NdGeBO5 (P21/c): theory against experiment

### Volume
| source | value | notes |
|---|---|---|
| DFT (r2SCAN) | 11.9 Å³/atom | calculated |
| measured | 11.85 Å³/atom | diffraction |